Calculated properties

When B$_{3}$P$_{2}$Sb [Imm2] (under an applied pressure of 6 GPa) is calculated with DFT (r2SCAN) (remark: without LO-TO splitting), the highest-frequency Γ mode without LO–TO splitting is 829 cm^-1.

We ran PET-OMat-S (machine-learned potential) on Ba$_{2}$HfS$_{2}$Se$_{2}$ [I4/mmm] (under biaxial strain of -1.2% in the (001) plane) (remark: without LO-TO splitting) and found that its highest-frequency Γ mode without LO–TO splitting is 351 cm^-1.

We ran DFT (r2SCAN) on AlO$_{4}$P [Cmcm] (remark: without LO-TO splitting) and found that its highest-frequency Γ mode without LO–TO splitting is 1198 cm^-1.

When PbLaS2F [P4/nmm] (on the lattice of BaLaS2F) is calculated with PET-MAD-S 1.6 (machine-learned potential) (remark: without LO-TO splitting), the highest-frequency Γ mode without LO–TO splitting is 348 cm^-1.

In experiments on unstrained C (P63/mmc), the highest zone-centre phonon is 1338 cm⁻¹ (polycrystal, UV Raman). We ran DFT (LDA) on 2H graphite (C) (shear strain of +3.6% between the [11-20] and [0001] directions) (remark: doubtful: the differences between the cells may be largely numerical noise or rounding; without LO-TO splitting) and found that its highest-frequency Γ mode without LO–TO splitting is 1616 cm^-1.

When Rh2NiAl [P4/mmm] is calculated with MACE-MPA-0 (machine-learned potential) (remark: without LO-TO splitting), the highest-frequency Γ mode without LO–TO splitting is 279 cm^-1.

When intermetallic Pd$_{2}$AgSn [Fm-3m] is calculated with MACE-MPA-0 (machine-learned potential) (remark: without LO-TO splitting), the highest-frequency Γ mode without LO–TO splitting is 137 cm^-1.

We ran PET-OMat-S (machine-learned potential) on intermetallic Ca$_{10}$CuAg [I4/mmm] (remark: without LO-TO splitting) and found that its highest-frequency Γ mode without LO–TO splitting is 174 cm^-1.